Q: What does DFT (PBE) give for HfMoN2 [P-3m1, trigonal]?
A: The density of states within about 0.2 eV of the Fermi energy is 0.264 states/eV per atom and the average band velocity magnitude at EF is 3.934 10⁵ m/s.

Task: estimate the DFT (PBE) result for CrFe2CoNi8 [P4/mmm].
Answer: calculated electronic band gap 0.0 eV

Q: What does PET-MAD-S 1.6 (machine-learned potential) give for chalcopyrite AgAlSe2 (-3% (110) biaxial strain)?
A: The strain energy is 11.53 meV per atom and the average of the two in-plane principal stresses (tension taken as positive) is -2.461 GPa.

Q: What does DFT (LDA) give for Ga2AlPAs2 [P3m1, trigonal] (+0.75% (11-20) biaxial strain)?
A: The volume per atom is 22 Å^3/atom.

Task: estimate the PBEsol+D3(BJ) result for Zn5S3Se2 [R3m].
Answer: electron band mass 0.15 m0

Q: What does optB86b-vdW give for W3Mn3B4 [Amm2] (+3% uniaxial strain along [001], other dimensions held)?
A: The density of states within about 0.2 eV of the Fermi energy is 0.569 states/eV per atom, the electron spin polarization in an energy window around EF is 14.65 % and the maximum spin magnetic moment on a single atom is 2.026 μ_B.

Task: estimate the AM05 result for LaY3O6 [P3m1].
Answer: hole effective mass (harmonic mean over directions) 1.098 m0

Task: estimate the PET-MAD-S 1.6 (machine-learned potential) result for ordered NiGe0.5Si0.5 [Pmc21, orthorhombic] (under biaxial strain of +3% in the (001) plane, other dimensions fixed).
Answer: strain energy 19.94 meV per atom and average of the two in-plane principal stresses (tension taken as positive) 7.858 GPa

Task: estimate the DFT (r2SCAN) result for ordered SrHf0.5Ti0.5O3 [Amm2, orthorhombic].
Answer: enthalpy of formation -3.5 eV/atom

Q: What does SevenNet-0 (machine-learned potential) give for ScTaO4 [P21] (+1.5% biaxial strain in the (100) plane)?
A: The volume per atom is 11 Å^3/atom.

Q: What does PBE+D3(BJ) give for MoBr3 [P63/mcm, hexagonal] (remark: doubtful: the k-mesh, or the interpolation on it, may be too coarse)?
A: The magnetic moment per atom is 0.5 μ_B/atom.

Task: estimate the DFT (LDA) result for NbCo6Ge6 [P6/mmm, hexagonal] (remark: doubtful: it includes the strain energy of another functional's geometry).
Answer: enthalpy of formation -0.3 eV/atom

Task: estimate the HSE06@PBE result for GeBi4Te7 [P-3m1].
Answer: calculated Eg (direct) 0.658 eV
In experiments on it, the band gap is 0.22 eV (0 K, intrinsic conductivity against temperature).

Task: estimate the DFT (r2SCAN) result for NaZnCO3F [P-6m2, hexagonal] (pressurized to 6 GPa).
Answer: volume per atom 11 Å^3/atom

Task: estimate the DFT (PBEsol) result for pyrite PdSe2 (-2.4% axial strain in the [110] direction).
Answer: volume per atom 19 Å^3/atom
Measurements on unstrained PdSe2 (Pbca) find a volume of 21.20 Å³/atom (diffraction).

Q: What does DFT (LDA) give for Rb2PtC2 [P-3m1, trigonal] (at the lattice parameters of Cs2PtC2)?
A: The lowest optical-branch frequency at the BZ center (negative for an imaginary mode) is 37.34 cm⁻¹.